First-principles data

With HSEsol, we obtain for Ce3Al (P63/mmc) a spin magnetic moment of Ce of 1.18 Bohr magnetons.

Calculations on tarapacaite (potassium chromate) with DFT-PBEsol (remark: the highest polar mode's) yield a frequency of the q = 0 transverse optical mode of 958 cm⁻¹.

Experimentally, Ag2MoO4 (Fd-3m) has a formation enthalpy of -200.5 kcal/mol (298 K). Calculations on silver molybdate (No. 227) with optB88-vdW yield an enthalpy of formation of -1.3 eV atom⁻¹.

With r2SCANh, we obtain for EuAuSb (No. 194) a Debye temperature of 203 K.

In the lab, SnSe (Pnma) shows an electronic permittivity of 16 (single crystal, along c, 295 K, far-infrared reflectance). Calculations on α-tin selenide (on the r2SCAN+rVV10 structure) with DFT-r2SCAN yield an ε_∞ of 15.1.

As measured, YAlO3 (Pnma) has an electronic permittivity of 3.625 (orthorhombic distorted perovskite (Pbnm), single crystal, along b, 300 K, spectroscopic ellipsometry). With B3LYP, we obtain for yttrium orthoaluminate (No. 62) an ε_∞ of 3.67.

Calculations on Ba₃Gd₂P₄S₁₆ (No. 60) with optB88-vdW yield an enthalpy of formation of -1.3 eV atom⁻¹.

In the lab, CaMg2Bi2 (P-3m1) shows a = 4.724, c = 7.651 Å (173 K, diffraction). Calculations on CaMg₂Bi₂ (No. 164) with DFT-HSE06 yield an a-axis lattice constant of 4.757 angstrom and a c-axis length of 7.694 angstrom.

Measurements on ZrAg (P4/nmm) find a volume of 19.85 Å³/atom (diffraction). Calculations on B11 ZrAg with HSE06+D3 yield a cell volume per atom of 19 Å³/atom.

Calculations on CaZn₂P₂ (No. 164) (on the r2SCAN structure) with PBE0 yield a calculated VBM–CBM gap of 2.2 eV.

In the lab, CaMgSi2O6 (C2/c) shows a shear modulus of 67 GPa (pyroxene, 300 K), a Young's modulus of 160.3 GPa (diopside) and a Poisson's ratio of 0.26 (diopside, isotropic mean value for mineral). With RPBE, we obtain for diopside (CaMgSi2O6) (C2/c) a shear modulus (isotropic average) of 57.6 GPa, an effective isotropic Young modulus Y of 141 GPa, a ν_iso of 0.227, an elastic stiffness constant C11 of 160 GPa, an elastic stiffness constant C12 of 50.5 GPa and an elastic stiffness constant C13 of 43.3 GPa.

Measurements on LiBr (Fm-3m) find a C44 of 18.85 GPa (NaCl type, single crystal, 300 K, adiabatic). Calculations on rock-salt LiBr (Fm-3m) with optB86b-vdW yield an elastic stiffness constant C33 of 51.3 GPa, an elastic stiffness constant C44 of 20.5 GPa and an elastic stiffness constant C66 of 20.5 GPa.